{"formula": "Al5Sb3Te3", "sg": "Pmm2", "xc": "DFT-r2SCAN", "mean atomic volume [Å³/atom]": 31.1}
{"formula": "Rh2Cr", "sg": "Cmcm", "xc": "DFT-HSE06", "mean atomic volume [Å³/atom]": 12.7}
{"formula": "BiLu2Te", "sg": "R-3m", "xc": "DFT-HSE06", "mean atomic volume [Å³/atom]": 28.7}
{"formula": "GaInNAs", "sg": "Pmc21", "xc": "DFT-HSE06", "mean atomic volume [Å³/atom]": 18.6}
{"formula": "ordered PbSe0.5Te0.5", "sg": "P-6m2", "xc": "DFT-PBEsol", "mean atomic volume [Å³/atom]": 38.3}
{"formula": "GaZrSi", "sg": "P-6m2", "xc": "DFT-PBEsol", "mean atomic volume [Å³/atom]": 16.7}
{"formula": "MnCoSe2", "sg": "P-4m2", "xc": "r²SCAN+rVV10", "remark": "doubtful: it relaxed to a cell whose proportions differ from the given one's by over 8%", "mean atomic volume [Å³/atom]": 22.2}
{"formula": "ZnRuNb", "sg": "P63/mmc", "xc": "DFT-HSE06", "mean atomic volume [Å³/atom]": 14.9}
{"formula": "TeO2", "sg": "C2", "xc": "PET-OMAD-S+D3(BJ) (machine-learned potential)", "remark": "doubtful: it relaxed to a cell whose proportions differ from the given one's by over 8%", "mean atomic volume [Å³/atom]": 14.2, "experiment": "TeO2 (P41212): volume 14.66 Å³/atom (diffraction)"}
{"formula": "pyrochlore V2Lu2O7", "xc": "MACE-MPA-0 (machine-learned potential)", "mean atomic volume [Å³/atom]": 11.3}
{"formula": "calcium indate (CaIn2O4)", "sg": "Fd-3m", "xc": "DFT-r2SCAN", "mean atomic volume [Å³/atom]": 14.3}
{"formula": "ZnAgMg", "sg": "Imma", "xc": "WC", "mean atomic volume [Å³/atom]": 17.0}
{"formula": "ZrCl4", "sg": "I-42m", "case": "at 2 GPa", "xc": "DFT (LDA)", "mean atomic volume [Å³/atom]": 24.7, "experiment": "ZrCl4 (P2/c) at ambient pressure: volume 27.82 Å³/atom (diffraction)"}
{"formula": "NbTi3N4", "sg": "I4/mmm", "xc": "PET-OMAD-S (machine-learned potential)", "mean atomic volume [Å³/atom]": 9.6}
{"formula": "GaGeSi6", "sg": "R3", "xc": "GFN1-xTB (tight binding)", "mean atomic volume [Å³/atom]": 21.4}
{"formula": "KLi2P", "sg": "Fm-3m", "xc": "MN15", "mean atomic volume [Å³/atom]": 18.3}
{"formula": "Nb2SrCa3O9", "sg": "P-3m1", "xc": "r²SCAN+D3(BJ)", "mean atomic volume [Å³/atom]": 14.9}
{"formula": "Sn2Au2InCu", "sg": "R3m", "xc": "DFT-HSE06", "mean atomic volume [Å³/atom]": 22.3}
{"formula": "InYS3", "sg": "Cmc21", "xc": "r²SCAN+D3(BJ)-ATM+SOC", "mean atomic volume [Å³/atom]": 25.9}
{"formula": "ZnMgBa", "sg": "P4/nmm", "xc": "DFT (LDA)", "mean atomic volume [Å³/atom]": 28.1}
{"formula": "AlZnAu2Mg", "sg": "P3m1", "xc": "r²SCAN+SOC", "mean atomic volume [Å³/atom]": 17.9}
{"formula": "Ta2SrBa3O9", "sg": "P-3m1", "xc": "DFT-HSE06", "mean atomic volume [Å³/atom]": 15.6, "experiment": "Ta2SrBa3O9 (P63/mmc): volume 16.34 Å³/atom (diffraction)"}
{"formula": "Al2In3N2P3", "sg": "R3m", "case": "+2.4% uniaxial strain along [1-100]", "xc": "DFT-r2SCAN", "mean atomic volume [Å³/atom]": 19.5}
{"formula": "WSSe", "sg": "R3m", "xc": "DFT (LDA)", "mean atomic volume [Å³/atom]": 18.2}